Computed values

GdPtIn4 (space group #51) by PBE+U → formation enthalpy -0.39 eV atom⁻¹
Sr2TiSnO6 (space group #25) by PW91 (remark: doubtful) → mh* (harmonic average over directions) 1.129 m_0
Sn2CGe (space group #160), (10-10) in-plane biaxial strain of -1.5% by optB88-vdW → DOS within ~0.2 eV of EF 0.186 states/eV per atom, ⟨vF⟩ 4.265 10⁵ m/s
Hg3Ga (space group #194) by PBE → lattice parameter a 6.758 angstrom, c-axis length 5.051 angstrom, ρ 11.16 g/cc, average nearest-neighbor distance ⟨dNN⟩ 3.169 angstrom
CdSeO3 (space group Pnma), +3.38% shear strain between [010] and [100] by GLLB-SC → calculated min. direct gap 5.395 eV
SnSi2Ge3 (space group #44), (001) in-plane biaxial strain of +2.4% by PBEsol → strain energy Es 9.691 meV per atom, half-trace of the in-plane stress tensor (compression negative) 2.749 GPa
tetragonal zircon BiVO4 by PBE → average volume per atom 14.8 Å^3/atom [expt.: volume 14.63 Å³/atom (diffraction)]
LaGa2 (space group #191), (0001) plane strained biaxially by +1%, remaining dimensions unchanged by PBEsol → DOS within ~0.2 eV of EF 0.547 states/eV per atom, ⟨vF⟩ 4.639 10⁵ m/s, strain energy Es 2.857 meV per atom, half-trace of the in-plane stress tensor (compression negative) 2.004 GPa
anatase HfO2, (001) in-plane biaxial strain of -1% by LDA → CBM effective mass 0.60 m_0
Fe2PtPdNi8 (space group #6), -3% [001] uniaxial strain by PBE → net magnetization 0.95 Bohr magnetons per atom
K3Fe2Cl7 (space group #139) by PBE → largest on-site spin moment 3.485 μ_B
InGa2AlAs4 (space group #160) by r²SCAN+D3(BJ) → average volume per atom 23.8 Å^3/atom
Rb2Mg2SbBi (space group #99) by PET-MAD-S 1.6 (machine-learned potential) → average volume per atom 34.8 Å^3/atom
Al3NAsSb (space group P3m1) by r2SCAN → DOS within ~0.4 eV of EF 0.128 states/eV per atom
B2 RuSc (space group #221) by LDA → average volume per atom 15.5 Å^3/atom [expt.: volume 16.43 Å³/atom (diffraction)]
Re2Se4Cl5 (space group #1) by r²SCAN+rVV10 (remark: doubtful) → CBM effective mass 2.45 m_0